formula	symmetry	case	theory	volume per atom [Å^3/atom]	expt.
Sr<sub>3</sub>Ge<sub>2</sub>As<sub>4</sub>	#14	biaxially strained by -2% in the (001) plane	DFT-PBEsol	26.2	unstrained Sr3Ge2As4 (P21/c): volume 27.21 Å³/atom (diffraction)
SnAs2O7	P21/c	-	DFT (LDA)	12.8	-
Hg2Mg3S4Se	R3m	+1% biaxial strain in the (0001) plane	SevenNet-0 (machine-learned potential)	25.6	-
Ba2BiNbO6	P4/mmm	at 12 GPa	DFT-PBE	14.8	-